DFT results

crystal; symmetry; case; theory; remark; calculated direct band gap [eV]; experiment
ordered Mg0.5Zn0.5O(11-20) surface; No. 156; 8.2 Å thick layer; PBE; -; 2.273; Mg0.5Zn0.5O (alloy, P63mc): band gap = 4.5 eV (film)
CdZnO2; P3m1; -; RPBE; doubtful: the gap is so narrow that the bands may be crossed or inverted; 0.127; -